GGA-PBEsol predicts that Hf1 Nb1 Sn1 Ti1 (P4mm) (+1.6% isotropic strain within the (001) plane) has an average volume per atom of 19.2 Å3/atom.
GGA-PBEsol gives Al6NP4As (P3m1) an average volume per atom of 19.1 Å3/atom.
HSE gives Cd2 Hf1 O6 Ti1 (R3) an average volume per atom of 12.5 Å3/atom.
SCAN predicts that BaHfP2O8 (P-3m1) has an average volume per atom of 14.9 Å3/atom.
r²SCAN predicts that Lu2 O1 Sn1 (P4/nmm) (+4.5% axial strain in the [110] direction) has an average volume per atom of 21.3 Å3/atom.
GGA-PBEsol gives As3 Fe2 Ti2 Zr2 (Ima2) an average volume per atom of 15.0 Å3/atom.
LAK gives zirconium monosulfide (P4/nmm) (+3% isotropic strain within the (110) plane) an average volume per atom of 19.8 Å3/atom. Experimentally, unstrained ZrS (P4/nmm) has a volume of 19.88 Å³/atom (diffraction).
MACE-MPA-0 (machine-learned potential) predicts that Hf2 O8 Ti1 V1 (C222) has an average volume per atom of 12.9 Å3/atom.
GAM predicts that In8As7Sb (P-4m2) (+3.6% biaxial strain in the (001) plane) has an average volume per atom of 33.1 Å3/atom.
r2SCAN+D3(BJ) gives C10H12N2O8S2 (P-1) (-2% biaxial strain in the (001) plane) an average volume per atom of 9.9 Å3/atom. As measured, unstrained C10H12N2O8S2 (P-1) has a volume of 10.53 Å³/atom (diffraction).
r²SCAN predicts that Ti5Ru6 (Immm) has an average volume per atom of 15.1 Å3/atom.
GGA-PBEsol gives Sc3InAl2N6 (Amm2) an average volume per atom of 10.6 Å3/atom.
CHGNet 0.3.0 (machine-learned potential) gives Fe13 Ge3 (Pm-3m) an average volume per atom of 11.7 Å3/atom.
rev-vdW-DF2 predicts that Hf3WS6Se2 (C2/m) has an average volume per atom of 21.4 Å3/atom.
vdW-DF2 predicts that Hf1 Mo3 N6 V2 (P3m1) has an average volume per atom of 10.6 Å3/atom.
GGA-PBEsol predicts that O11 Sr1 Ta4 (P6322) has an average volume per atom of 13.0 Å3/atom. Experimentally, O11 Sr1 Ta4 (P6322) has a volume of 13.05 Å³/atom (295 K, diffraction).
SevenNet-l3i5 (machine-learned potential) predicts that ZrGeO4 (R-3m) has an average volume per atom of 10.5 Å3/atom. Experiment gives ZrGeO4 (I41/a) a volume of 10.41 Å³/atom (diffraction).
SevenNet-l3i5 (machine-learned potential) gives Cr7 Mo4 Ta2 V2 W1 (I-42m) an average volume per atom of 14.1 Å3/atom.
MACE-MPA-0 (machine-learned potential) gives Ga1 Rh1 V6 (Pm-3) an average volume per atom of 13.5 Å3/atom.
r²SCAN predicts that Co4 Fe1 Ta1 (F-43m) (remark: doubtful) has an average volume per atom of 12.1 Å3/atom.
r2SCAN+D3(BJ) predicts that Bi4 S1 Se1 Te4 (C2/m) (ordering with C2/m symmetry, 67% of pairs unlike) has an average volume per atom of 32.6 Å3/atom.
r²SCAN gives MgCd3S2Se2 (R3m) an average volume per atom of 21.0 Å3/atom.
r²SCAN gives strontium orthostannate (P21/c) an average volume per atom of 16.5 Å3/atom.
GGA-PBEsol gives Y4N3 (R-3m) an average volume per atom of 16.9 Å3/atom.